Computed values

MoTe₄Br, neutral Mo-site vacancy (V_Mo) in a sheet, 36-atom cell by revTPSS => electron affinity 4.18 eV
SnO in Pmn21, sheet, 1 layer by LDA => electron affinity 3.18 eV; vs measured: SnO (P4/nmm): electron affinity = 3.8 eV (printed film about 4 nm thick, UPS)
ScYN₂(010) slab in C2/m, 5.0 Å film by PBEsol => electron affinity 2.92 eV
ZnSiCl6, sheet by HSE06@PBE => electron affinity 3.22 eV
zinc-blende GaAs in F-43m, (110) surface, 12.2 Å film by r2SCAN => electron affinity 3.94 eV; vs measured: electron affinity = 4.07 eV (single crystal, (110) face, photoelectric threshold minus gap)
ZnSnSSe in R3m, sheet, 2 layers by LDA (remark: doubtful) => electron affinity 4.05 eV
thallium bismuth ditelluride(101̄0) slab in R3̄m, 6.6 Å film by RPBE => electron affinity 4.04 eV
zinc-blende SiGe in F-43m, (110) surface, 7.8 Å film, hydrogen-capped by HSE06@PBE => electron affinity 3.04 eV
CdGeBr₂Cl₄, sheet by PBE => electron affinity 5.05 eV
quartz (silicon(IV) oxide) in P3₂21, (0001) facet, 7.3 Å film by PBEsol => electron affinity 4.91 eV; vs measured: SiO2 (amorphous): electron affinity = 0.9 eV (300 K, approximate)
akimotoite (magnesium metasilicate), (0001) facet, 9.1 Å film by HSE06@PBE => electron affinity 0.93 eV
alpha-GeSe in Pnma, sheet, 4 layers by LDA => electron affinity 3.94 eV; vs measured: GeSe (Pnma): electron affinity = 4.27 eV (ionisation energy less the band gap)
GeSb2Te4 in R3m, sheet, 1 layer by LDA (remark: doubtful) => electron affinity 5.04 eV
rock-salt lead monotelluride(001) slab, 19.3 Å film by PBEsol => electron affinity 3.73 eV; vs measured: PbTe (Fm-3m): electron affinity = 4.7 eV
HfSiC2 in P3m1, (11-20) surface, 8.3 Å film by HSE03 => electron affinity 2.71 eV
TiCl3, Sn substituting for Ti in a sheet, 12.5% Sn by PBE => electron affinity 5.30 eV